Computed values

crystal, space group, case, functional, remark, bulk modulus [GPa], measured
Cu3Pt, #221, -, PW91, -, 161, -
SiO2, #33, -, SevenNet-0 (machine-learned potential), -, 20, "SiO2 (P42/mnm): bulk modulus = 300 GPa (polycrystal, ultrasonic velocities and Archimedes density)"
Ni3Pd2Fe, #99, -, MACE-MPA-0 (machine-learned potential), -, 181, -
AlIn5P6, #115, -, PET-OMAD-S (machine-learned potential), -, 67, -
As3Sb, #6, -, DFT (LDA), -, 56, -
AlB2-type ZrB2, -, -, DFT (r2SCAN), -, 243, bulk modulus = 215 GPa (AlB2 type)
GaBP2, #160, -, PET-OMAD-S (machine-learned potential), -, 108, -
SnMg8SiGe2, #139, -, PET-OMat-S (machine-learned potential), -, 45, -
CuAu-type GaInP2, -, -, DFT (PBEsol), -, 75, -
Cu, #225, -, DFT (PBE), -, 139, bulk modulus = 133 GPa (typical textbook value)
NaCl-type AgI, -, -, PBE+D3, -, 39, "bulk modulus = 26 GPa (B1, 298 K, high-pressure phase, extrapolated to zero pressure, Birch-Murnaghan fit with K0' assumed 5.4, high-pressure X-ray diffraction)"
ScAl2, Fd-3m, on the lattice of YAl2, PET-OMat-S (machine-learned potential), -, 58, -
HfN, #186, -, DFT (LDA), -, 209, "HfN (rock salt, Fm-3m): bulk modulus = 306 GPa (from single-crystal elastic constants)"
Li3SbTe3S, #160, -, DFT (PBE), -, 6, -
IrMnB2P2, #1, -, PET-OMat-S (machine-learned potential), doubtful: this method may have relaxed the cell to another structure than the given one, 203, -
Ti3PtGeSi3, #6, -, PET-OMat-S (machine-learned potential), -, 124, -
V2BiNaO7, #5, -, PET-OMAD-S (machine-learned potential), -, 44, -
SnMg2GeO6, #146, -, rigid-ion Morse (force field), -, 165, -
rhombohedral Bi2Se3, #166, -, PET-OMat-S+D3(BJ) (machine-learned potential), -, 39, "bulk modulus = 53 GPa (rhombohedral tetradymite, 300 K, high-pressure powder XRD)"
fluorite-type BaBr2, #225, -, DFT (PBEsol), -, 28, BaBr2 (Pnma): bulk modulus = 38.6 GPa
SnCdSrH2, #156, -, DFT (PBEsol), -, 41, -
FePtNi6, Pmm2, -, MACE-MPA-0 (machine-learned potential), -, 206, -
Ca2ZrPbO6, P4/mmm, -, DFT (PBE), -, 137, -
Ag, #225, -, DFT (r2SCAN), -, 103, "bulk modulus = 101 GPa (fcc, 298 K)"
Zn5CoO6, #156, -, SevenNet-l3i5 (machine-learned potential), -, 129, -
2H-MoTe2, -, P = 1 GPa, DFT (LDA), -, 53, "MoTe2 (P63/mmc) at ambient pressure: bulk modulus = 39.41 GPa (powder, synchrotron X-ray diffraction in a diamond anvil cell)"
Sc2Ga2AlN5, R-3m, -, MACE-MPA-0 (machine-learned potential), -, 215, -
Mo3WN4, #12, -, PET-MAD-S 1.6 (machine-learned potential), -, 306, -
Li6CoAs2, P-62m, -, PET-OMat-S (machine-learned potential), -, 40, -
Zr3Sn3N8, #44, -, MACE-MPA-0 (machine-learned potential), -, 147, -
Al4ZnMgO8, #216, -, rigid-ion Morse (force field), -, 219, -
Mn2HgSSe2, #44, -, MACE-MPA-0 (machine-learned potential), -, 40, -